We ran DFT (r2SCAN) on a (110)-cut slab of Ni4Pd (about 8 Å thick ({210} on the underlying cubic axes), with Pt for the outermost Ni) and found that its computed band gap is 0.00 eV.
When the ordered GaP0.6As0.4 (100) surface (space group Imm2, orthorhombic) (3.9 Å film) is calculated with LDA+SOC, the ionisation energy is 5.66 eV.
When Ag5Al2 (space group R-3m, rhombohedral) is calculated with DFT (PBEsol), the density of states N(E) averaged over approximately EF ± 0.2 eV is 0.278 states/eV per atom.
When Nb3SSe (space group Cmcm, orthorhombic) is calculated with vdW-DF-C09 (remark: doubtful: it includes the strain energy of another functional's geometry), the E_mix (ref. Nb3Se2 and Nb3S2, both I4/mmm) is 6.381 meV/atom.
When O_F (site 3 of 4) in F4NaV (space group P21/c, monoclinic) (1 in 32) is calculated with hybrid DFT (HSE06) (remark: doubtful), the computed largest spacing between adjacent energy levels near the Fermi level is 2.125 eV.
When the NiYZn3 (010) surface (space group P21/m, monoclinic) (8.0 Å film) is calculated with DFT-LDA, the density of states N(E) averaged over approximately EF ± 0.2 eV is 0.587 states/eV per atom.
We ran r2SCAN+D4 on neutral V_In (site 1 of 2) in Al2GaIn3Sb6 (space group P2, monoclinic) (24-atom cell, from the pure elements) and found that its E_f is 2.76 eV.
We ran MACE-MPA-0 (machine-learned potential) on the LuNbO6Sr2 double perovskite (010) surface (8.7 Å film) and found that its surface energy per unit area is 1.09 J m⁻².
When the CrHfSi (010) surface (space group Pnma, orthorhombic) (6.8 Å film) is calculated with hybrid DFT (HSE06), the work function Φ is 3.97 eV.
We ran DFT (r2SCAN) on the (100) surface of ZrTiSi4 (space group Pmma) (5.4 Å film) and found that its average nearest-neighbour interatomic distance is 2.500 Å, its slab thickness between the outermost nuclei is 3.880 Å and its separation of the closest pair of atoms is 2.344 Å.
We ran optPBE-vdW on the (110) surface of Ba2Sn3O8 (space group C2/m) (5.7 Å film) and found that its electron affinity χ is 3.03 eV.
We ran PET-OMat-S (machine-learned potential) on Sn substituting for Ga (8-fold site) in Ti4VGa3 (space group I4/mmm) (1 in 12) and found that its substitution energy is 0.51 eV.
We ran SCAN+rVV10 on Br substituting for Cl in Y2H2ClI3 (space group P3m1) (1 in 4) and found that its substitution energy is 0.38 eV.
We ran HISS on the (10-10) surface of VMoF6 (space group R-3) (4.5 Å film) and found that its electron affinity χ is 5.16 eV.
When Au_Al (site 5 of 5) in Al3Ti (space group I4/mmm, tetragonal) (4.17% Au) is calculated with DFT (PBEsol), the density of states N(E) averaged over approximately EF ± 0.4 eV is 0.436 states/eV per atom.
We ran SCAN on neutral V_Pd in Ge2Ni2PdSi (space group P4mm, tetragonal) (24-atom cell, from the pure elements) (remark: doubtful: it includes the strain energy of another functional's geometry) and found that its E_f is 1.49 eV.
When neutral Ga_Cu (site 2 of 5) in ordered Cu7In0.5Ga0.5 (space group P4/mmm, tetragonal) (32-atom cell) is calculated with WC, the density of states N(E) averaged over approximately EF ± 0.4 eV is 0.287 states/eV per atom.
When a two-dimensional structure of ClLiO2 (space group P42/ncm, tetragonal) (3 layers) is calculated with PBEsol+D3(BJ), the computed band gap is 2.87 eV.
When the ClO3PbV (001) surface (space group Pnma, orthorhombic) (3.6 Å film) is calculated with DFT (PBEsol), the computed Eg^dir is 2.322 eV. In the lab, bulk ClO3PbV (Pnma) shows a band gap of 2.25 eV (powder, diffuse reflectance).
We ran HISS+SOC on the (110) surface of Cs2SrSn2S4 (space group C2/m) (7.9 Å film) and found that its electron affinity χ is 2.13 eV.
When the (110) surface of MgCdTe2 (space group Pmc21) (4.0 Å film) is calculated with DFT (PBEsol), the electron affinity χ is 3.29 eV.
When the ordered Mg0.75Zn0.25O (100) surface (space group Imm2, orthorhombic) (5.2 Å film) is calculated with hybrid DFT (HSE06), the electron affinity χ is 2.27 eV.
When a sheet of InGaS2 (space group P63mc) (3 layers) is calculated with PET-OMAD-S+D3(BJ) (machine-learned potential), the cleaving energy is 0.47 J m⁻².
We ran MACE-MPA-0 (machine-learned potential) on OSb2Sr4 (space group I4mm, tetragonal) (remark: doubtful) and found that its GH is 26.60 GPa, its E_VRH is 65.65 GPa, its C11 is 81.10 GPa, its C12 is 19.91 GPa, its C13 is 22.48 GPa and its C33 is 78.50 GPa.
We ran MACE-MPA-0 (machine-learned potential) on NaScAsPO7 (space group P1) and found that its atomic volume is 12.9 Å3/atom.
We ran rev-vdW-DF2 on a two-dimensional structure of Se3Ta (space group P21/m, monoclinic) (2 layers) and found that its density of states N(E) averaged over approximately EF ± 0.2 eV is 0.134 states/eV per atom.
We ran r2SCAN+SOC on Al_Zn in ordered Mg0.6Zn0.4 (space group C2/m, monoclinic) (1 in 12) and found that its density of states N(E) averaged over approximately EF ± 0.4 eV is 0.289 states/eV per atom.
We ran HSEsol on a (100)-cut slab of NbNi8 (about 11 Å thick ({110} on the underlying cubic axes)) (remark: doubtful) and found that its work function Φ is 4.46 eV.
We ran PET-MAD-S 1.6+D3(BJ) (machine-learned potential) on a neutral Te interstitial in Ga8Te3SeS4 (space group P1) (32-atom cell, from the pure elements) and found that its E_f is 2.13 eV.
When a neutral F interstitial in alpha-cristobalite BeF2 (space group P41212) (48-atom cell) is calculated with hybrid DFT (HSE06), the computed largest spacing between adjacent energy levels near the Fermi level is 8.355 eV, the computed electronic gap between occupied and empty levels is 0.512 eV, the net μ_spin per cell is 1 Bohr magnetons and the highest spin magnetic moment among all atomic sites is 0.412 Bohr magnetons.
When the H5La2 (110) surface (space group I41/amd, tetragonal) (7.8 Å film) is calculated with DFT-LDA (remark: doubtful: it includes the strain energy of another functional's geometry), the surface energy per unit area is 1.01 J m⁻².
We ran HISS on rhombohedral CNi3 and found that its density of states N(E) averaged over approximately EF ± 0.4 eV is 0.329 states/eV per atom.